zircon-type EuCrO4: calculated and measured properties

Lattice constant a: calculated: GGA-PBEsol 7.293 Å | measured: 7.223 Å (diffraction)
Lattice constant c: calculated: GGA-PBEsol 6.303 Å | measured: 6.33 Å (diffraction)
Volume: calculated: MACE-MPA-0 (machine-learned potential) 14.96 Å³/atom; SevenNet-0 (machine-learned potential) 15 Å³/atom; GGA-PBEsol 13.97 Å³/atom; r2SCAN meta-GGA 14.26 Å³/atom | measured: 13.76 Å³/atom (diffraction)